First-principles data

ordered Cd<sub>0.5</sub>Hg<sub>0.5</sub>Te (P3m1, no. 156); PET-OMAD-S (machine-learned potential); mean atomic volume 34 Å^3/atom
CdCl<sub>2</sub> (R-3m, no. 166), under biaxial strain of -0.75% in the (0001) plane; rev-vdW-DF2; mean atomic volume 25 Å^3/atom; vs experimental value: unstrained CdCl2 (R-3m): volume = 24.94 Å³/atom (diffraction)
pyrochlore Y<sub>2</sub>Ge<sub>2</sub>O<sub>7</sub>; PBE; mean atomic volume 11 Å^3/atom; vs experimental value: Y2Ge2O7 (P41212): volume = 13.02 Å³/atom (diffraction)
Al4P2AsSb (Pmm2), at 2 GPa; PBEsol; mean atomic volume 22 Å^3/atom
SiO<sub>2</sub> (Pccn, no. 56); Tersoff (force field); mean atomic volume 15 Å^3/atom; vs experimental value: SiO2 (P3121): volume = 12.58 Å³/atom (diffraction)
SnSi<sub>2</sub>O<sub>6</sub> (C2, no. 5), pressurized to 4 GPa; rigid-ion Morse (force field); mean atomic volume 13 Å^3/atom
NaAg<sub>3</sub>Li<sub>4</sub>S<sub>4</sub> (P-43m, no. 215), under biaxial strain of +2% in the (001) plane; CHGNet 0.3.0 (machine-learned potential); mean atomic volume 19 Å^3/atom
BiNbC2 (P63mc); r2SCAN+D3(BJ); mean atomic volume 19 Å^3/atom
Hf<sub>2</sub>Ta<sub>3</sub>C<sub>5</sub> (R-3m, no. 166), pressurized to 4.5 GPa; PBE; mean atomic volume 12 Å^3/atom
Fe<sub>4</sub>Co (Fmmm, no. 69), uniaxial strain ∥ [100]: +3%; PET-OMat-S (machine-learned potential); mean atomic volume 12 Å^3/atom
TiGe2O6 (C2), -1% biaxial strain in the (010) plane; rigid-ion Morse (force field); mean atomic volume 17 Å^3/atom
TiMo<sub>3</sub>CN<sub>3</sub> (P3m1, no. 156), under biaxial strain of +1.6% in the (0001) plane; PBEsol; mean atomic volume 10 Å^3/atom
Cd<sub>5</sub>ZnSSe<sub>5</sub> (Pm, no. 6), uniaxial strain ∥ [010]: +2.4%; Stillinger-Weber (force field); mean atomic volume 27 Å^3/atom
ZrOS (P-4m2, no. 115), pressurized to 5 GPa; MACE-MPA-0 (machine-learned potential); mean atomic volume 18 Å^3/atom; vs experimental value: ZrOS (P213) at ambient pressure: volume = 15.40 Å³/atom (diffraction)
La<sub>3</sub>Tl (Pm-3m, no. 221), under biaxial strain of +1.2% in the (001) plane; PBEsol; mean atomic volume 31 Å^3/atom; vs experimental value: unstrained La3Tl (Pm-3m): volume = 33.75 Å³/atom (diffraction)
Bi<sub>4</sub>Ti<sub>3</sub>O<sub>12</sub> (C2/m, no. 12), under biaxial strain of +1.6% in the (001) plane; PBE; mean atomic volume 14 Å^3/atom; vs experimental value: unstrained Bi4Ti3O12 (Fmmm): volume = 12.97 Å³/atom (diffraction)
IrPd<sub>2</sub>Au<sub>3</sub> (C2/m, no. 12), under biaxial strain of -0.8% in the (100) plane; PBEsol; mean atomic volume 16 Å^3/atom
Mn<sub>5</sub>Si<sub>3</sub> (P6<sub>3</sub>/mcm, no. 193); LDA; mean atomic volume 11 Å^3/atom; vs experimental value: volume = 12.38 Å³/atom (diffraction)
Rb<sub>2</sub>HCl (P4/mbm, no. 127); PBE; mean atomic volume 30 Å^3/atom
TiSi<sub>2</sub>O<sub>6</sub> (C2, no. 5), under biaxial strain of -0.75% in the (001) plane; MACE-MPA-0+D3(BJ) (machine-learned potential); mean atomic volume 14 Å^3/atom
SnSi3C4 (P-43m); PBE; mean atomic volume 12 Å^3/atom
α-AlH<sub>3</sub>, under biaxial strain of -1.6% in the (0001) plane; MACE-MPA-0 (machine-learned potential); mean atomic volume 9 Å^3/atom; vs experimental value: unstrained AlH3 (Pnnm): volume = 9.52 Å³/atom (293 K, diffraction)
ReAsF (P-6m2, no. 187); optB86b-vdW; mean atomic volume 15 Å^3/atom
HfSiC2 (P3m1); r2SCAN; mean atomic volume 13 Å^3/atom